First-principles data

| formula | symmetry | case | method | remark | computed band gap [eV] | measured |
|---|---|---|---|---|---|---|
| perovskite potassium trifluorozincate | - | -1.5% biaxial strain in the (001) plane | GW (G0W0 from r²SCAN) | - | 7.92 | - |
| YScO₃ (yttrium scandate) | #74 | at 15 GPa | r²SCAN+D3(BJ)-ATM | - | 4.50 | YScO3 (amorphous): band gap = 6.0 eV (film) |
| In₂CuAg₃ | #6 | - | HISS | - | 0.00 | - |
| ordered SnS₀.₈Te₀.₂ | #12 | - | r2SCAN | - | 0.00 | - |
| rock-salt PbSe | Fm-3m | -2.4% uniaxial strain along [111] | N12 | - | 0.18 | unstrained PbSe (cubic, Fm-3m): band gap = 0.27 eV (300 K) |
| MgGeP2 | I-42d | +2% biaxial strain in the (100) plane, other dimensions held | HISS+SOC | - | 2.47 | unstrained MgGeP2 (sphalerite, F-43m): band gap = 2.0 eV |
| MoSnS₄ | #6 | - | HSE06+D3(BJ) | - | 0.00 | - |
| In₄CdP₄Se | #160 | +2.4% shear strain between [1-100] and [11-20] | HSE06 | - | 1.14 | - |
| In2Ga3As2Sb3 | Imm2 | - | HSE06 | - | 0.29 | - |
| SnAg₄Pd | #12 | - | BEEF-vdW | - | 0.00 | - |
| ordered AlAs₀.₇₅Sb₀.₂₅ | #25 | +1% biaxial strain in the (001) plane | HSE06 | - | 1.50 | - |
| AgPt₂B | #160 | - | HISS | - | 0.00 | - |
| LaNi2Mg | R-3m | - | HSE06 | - | 0.00 | - |
| Pt₈Mo | #139 | - | LDA | - | 0.00 | - |
| CuTlS | #129 | - | rVV10 | doubtful: the gap is so narrow that the bands may be crossed or inverted | 0.14 | - |
| SnSe (tin monoselenide) | #156 | -1.2% biaxial strain in the (0001) plane | HSE06 | doubtful | 0.55 | unstrained SnSe (orthorhombic layered (GeS type), Pnma): band gap = 0.8 eV (single crystal, 300 K, optical reflectance) |